DFT results

At the r2SCAN meta-GGA level, PoTe (P-3m1) shows a volume of 36 Å³ per atom.

According to GW (G0W0@r2SCAN), Mg2TiO4 (Cmmm) has a computed band gap of 5.5 eV.

According to r2SCAN meta-GGA, Ga2SeS (P63mc) has a density-of-states mass of the electrons of 1.16 mₑ, an electron mass in the lightest direction of 0.40 mₑ, an electron mass in the heaviest direction of 0.50 mₑ, an electrons' distance to the next band at their edge of 0.26 eV, a density-of-states mass of the holes of 0.90 mₑ and a hole mass in the lightest direction of 0.18 mₑ.

At the r2SCAN with independent particles and HSE06's gap, where absorption reaches 1 per μm level, magnesium beryllium phosphide (MgBe2P2) (P-3m1) (remark: by direct transitions alone, 2.51 eV above the indirect gap) shows a photon energy at which absorption reaches 1 per μm of 3.80 eV.

At the isotropic Eliashberg theory in PBEsol level, the Sc-Mg-Ru compound Sc2Mg3Ru (P4/mmm) shows a superconducting temperature by isotropic Eliashberg theory of 0.0 K.

At the r2SCAN+rVV10 level, KZn(BH4)3 (R3) shows a volume of 11 Å³ per atom. In experiments on it, the volume is 10.85 Å³/atom (100 K, diffraction).

According to linear response in PBEsol, Rh3PtP2 (P-4m2) has an electron-phonon coupling λ of 0.11.

At the r2SCAN meta-GGA level, TlScO2 (Pmmn) shows an energy of formation of -2.6 eV per atom.